DFT results

compound & space group & system & lab value & functional & remark & result \\
\hline
yttrium hexaboride & Pm-3m & substitutional selenium impurity at the boron site, 1 in every 24 substituted & - & SG4 & doubtful: it includes the strain energy of another functional's geometry & substitution energy 3.6 eV \\
In$_3$AsSSe$_2$ & Pmn2$_1$ & substitutional antimony impurity at the arsenic site, 1 in every 4 substituted & - & r2SCAN & - & lattice constant a 4.170 Å; lattice constant b 16.74 Å; lattice constant c 5.991 Å; mean distance from the doped site to its 4 nearest neighbours 2.768 Å; change in volume per atom 2.005 % \\
(10-10)-oriented SrMgAu$_2$Ga$_2$ surface & P-3m1 & 3.9 Å thick layer & - & r2SCAN & doubtful & density of states within about 0.2 eV of the Fermi level 0.601 states/eV per atom \\
(100)-oriented Rb$_3$O$_4$F surface & I4/mmm & 10.1 Å thick layer & - & LDA & doubtful: it includes the strain energy of another functional's geometry & surface energy 0.4 J/m² \\
CdHg2S3 & C2 & neutral Cu interstitial, 24-atom cell, from the pure elements & - & r2SCAN+SOC & doubtful: it includes the strain energy of another functional's geometry & formation energy 1.5 eV \\
(110)-oriented Sc$_8$Hf$_2$Zr surface & P-1 & 8.6 Å thick layer & - & HISS & - & calculated band gap 0.0 eV \\
(010)-oriented Hf$_3$P surface & Cmcm & 15.4 Å thick layer & - & r2SCAN+SOC & - & work function 4.0 eV \\
thallium(III) oxychloride & Pmmn & 2D sheet, 3-layer-thick film & - & HSEsol & - & calculated band gap 2.0 eV \\
LiW$_{15}$ & R-3m & near configuration & - & GFN1-xTB (tight binding) & doubtful: it includes the strain energy of another functional's geometry & interaction energy of the pair (negative for attraction) 0.442 eV \\
(100)-oriented neptunium diarsenide surface & P4/nmm & 9.8 Å thick layer & - & r2SCAN & - & density of states within about 0.2 eV of the Fermi level 0.647 states/eV per atom; spin polarisation near the Fermi level 44.88 %; largest spin moment on one atom 3.590 μB \\
(11-20)-oriented SrRhZnIn surface & R3m & 6.6 Å thick layer & - & r2SCAN+D3(BJ) & - & density of states within about 0.2 eV of the Fermi level 0.608 states/eV per atom \\
(100)-oriented Fe$_3$N$_2$ surface & Pnma & 11.4 Å thick layer & - & HISS & - & calculated band gap 0.0 eV \\
CsKAgSb & Ama2 & neutral K vacancy, 32-atom cell & - & MS0 & - & largest spin moment on one atom 0.083 μB \\
(11-20)-oriented Sc$_3$HfSn$_2$C$_2$ surface & P3m1 & 5.0 Å thick layer & - & HISS & - & work function 3.2 eV \\
Fe$_6$CoPt & Pmmm & substitutional silver impurity at the platinum site, 1 in every 4 substituted & - & PBEsol & - & lattice constant a 2.888 Å; lattice constant b 4.066 Å; lattice constant c 8.066 Å; mean distance from the doped site to its 14 nearest neighbours 2.686 Å; change in volume per atom 0.133 % \\
CaMgAgAu$_4$ & I-4m2 & - & - & BEEF-vdW & - & density of states within about 0.4 eV of the Fermi level 0.309 states/eV per atom; energy of mixing from CaMgAg5 and CaMgAu5 in the I-4m2 structure -43.83 meV/atom \\
Sr$_4$BiP$_2$ & I-42d & substitutional europium impurity at the strontium site, 1 in every 16 substituted & - & PBEsol & - & lattice constant a 9.465 Å; lattice constant c 9.361 Å; mean distance from the doped site to its 8 nearest neighbours 3.269 Å; change in volume per atom -0.741 % \\
(001)-oriented Ti$_5$MnIr$_6$ surface & P2/m & 6.6 Å thick layer & - & PBEsol+DMFT & not the ground state & largest lasting moment of a d shell in the paramagnet 3.447 μB; largest instantaneous moment of a d shell 3.634 μB \\
SrSn2Se3 & P-3m1 & (10-10) surface, 7.4 Å film & - & HSE06 & - & calculated band gap 0.9 eV \\
Zn$_3$WN$_4$ & Pmn2$_1$ & substitutional phosphorus impurity at the nitrogen site (site 3 of 3), 12.5% P doping & undoped Zn3WN4 (Pmn21): band gap 4.0 eV (powder, diffuse reflectance) & HSE06 & - & calculated widest gap near the Fermi level 2.780 eV; calculated gap between filled and empty levels 2.780 eV \\
(110)-oriented thortveitite-type dicobalt diphosphate surface & - & 5.0 Å thick layer & - & HSE06 & doubtful: two programs disagree under PBEsol & calculated band gap 4.2 eV \\
MgHg2Zn5S8 & P3m1 & neutral S vacancy (site 8 of 8), 48-atom cell & - & r2SCAN & - & calculated widest gap near the Fermi level 1.200 eV; calculated gap between filled and empty levels 1.200 eV \\
Ga8As7Sb & Pm & - & - & evGW@r2SCAN & - & calculated widest gap near the Fermi level 1.068 eV; calculated gap between filled and empty levels 1.068 eV \\
MoMnCo6 & Amm2 & - & - & PBEsol & doubtful & magnetic moment 0.1 μB per atom \\
manganese aluminum & Pm-3m & substitutional lithium impurity at the manganese site, 1 in every 16 substituted & - & BEEF-vdW & - & density of states within about 0.4 eV of the Fermi level 0.910 states/eV per atom; spin polarisation near the Fermi level -68.53 %; net spin moment of the cell 28.56 μB; largest spin moment on one atom 2.383 μB \\
(100)-oriented PuPt$_2$Si$_2$ surface & P4/nmm & 4.2 Å thick layer & - & LDA & not the ground state & magnetic moment 1.1 μB per atom \\
Ca5Pb3 & P63/mcm & (10-11) surface, 7.8 Å film & - & r2SCAN & - & calculated band gap 0.0 eV \\
Ti$_3$NbC$_2$N$_2$ & Cmmm & neutral titanium vacancy (next to 2 C and 4 N), 32-atom cell, μ$_i$ = μ$_i$(pure element) & - & HSE06 & doubtful: it includes the strain energy of another functional's geometry & formation energy 4.1 eV \\
Na$_4$BaAs$_2$ & R-3m & - & - & PBEsol & - & volume 26 Å³ per atom \\
(001)-oriented PdNi$_2$Sn$_4$ surface & C2/m & 10.1 Å thick layer & - & BEEF-vdW & - & work function 4.5 eV \\
Pt$_7$Cu & Fm-3m & substitutional indium impurity at the copper site, 1 in every 4 substituted & - & r2SCAN+SOC & - & density of states within about 0.4 eV of the Fermi level 1.020 states/eV per atom \\
Hf$_3$Co$_3$Ga & Cmcm & substitutional tin impurity at the gallium site, 1 in every 6 substituted & - & WC & doubtful: it includes the strain energy of another functional's geometry & substitution energy 0.8 eV \\